DFT results

When Ga2AlN3 (I-4m2) (uniaxial strain ε = +1.6% along [110]) is calculated with LC-ωPBE, the calculated minimum direct band gap is 9.202 eV. In experiments on Ga2AlN3 (alloy, P63mc), the band gap is 4.09 eV (film, photoluminescence peak).
When BaZrSb2O8 (P-3m1) is calculated with HISS+SOC, the calculated minimum direct band gap is 5.399 eV.
We ran HSE06 on Tl2Au2Se3S (Amm2) (+2.4% strain along the [010] axis, no transverse cell relaxation) (remark: doubtful) and found that its calculated minimum direct band gap is 1.292 eV.
We ran PBE0+SOC on CdIn4P4Se (R3m) (+2.4% shear strain between [1-100] and [11-20]) and found that its calculated minimum direct band gap is 1.765 eV, its elastic strain energy is 1.667 meV per atom and its shear stress is 0.849 GPa.
We ran HISS+SOC on CsC2O2 (C2/m) and found that its calculated minimum direct band gap is 4.753 eV.
When ceria (CeO2) (Fm-3m) (+1.5% biaxial strain in the (111) plane, other dimensions held) is calculated with DD-r2SCANH, the calculated minimum direct band gap is 3.262 eV. As measured, unstrained CeO2 (fluorite, Fm-3m) has a smallest direct gap of 3.37 eV (powder, diffuse reflectance).
When Cs2AcLaTeS3 (Pm) is calculated with BLYP, the calculated minimum direct band gap is 2.105 eV.
We ran r2SCAN+D3(BJ) on zinc-blende ZnSe (F-43m) (+1.5% uniaxial strain along [110]) and found that its calculated minimum direct band gap is 1.913 eV. As measured, unstrained ZnSe (zincblende, F-43m) has a band gap of 2.7 eV (298 K).
We ran HSE06 on cubic Hf3N4 (I-43d) (uniaxial strain ε = -3% along [110]) and found that its calculated minimum direct band gap is 1.873 eV. In experiments on unstrained Hf3N4 (I-43d), the band gap is 2.05 eV (soft X-ray absorption and emission spectroscopy).
When PbSnTe2 (R3m) (uniaxial strain ε = +2.4% along [1-100]) is calculated with HSE06, the calculated minimum direct band gap is 1.411 eV, the elastic strain energy is 2.259 meV per atom and the longitudinal stress in uniaxial tension (+) or compression (−) is 0.864 GPa.
When KInO2 (P63/mmc) ((11-20) plane strained biaxially by +1%) is calculated with r²SCAN, the calculated minimum direct band gap is 2.821 eV.
When Ti2CN4 (P-3m1) is calculated with QSGW, the calculated minimum direct band gap is 2.891 eV.
We ran TM on BiO2 (C2/c) (uniaxial strain ε = +2% along [001]) and found that its calculated minimum direct band gap is 1.463 eV. Experimentally, unstrained BiO2 (C2/c) has a band gap of 2.0 eV (powder).
When Ga4BNP4 (R3m) is calculated with HISS, the calculated minimum direct band gap is 0.912 eV and the harmonic mean of the directional hole effective masses is 0.298 m_e.
We ran r2SCAN+SOC on Mg2Be3STe4 (R3m) and found that its calculated minimum direct band gap is 1.498 eV.
We ran PBEsol on Sr2Ag2MgO2Se2 (I4/mmm) and found that its calculated minimum direct band gap is 0.897 eV.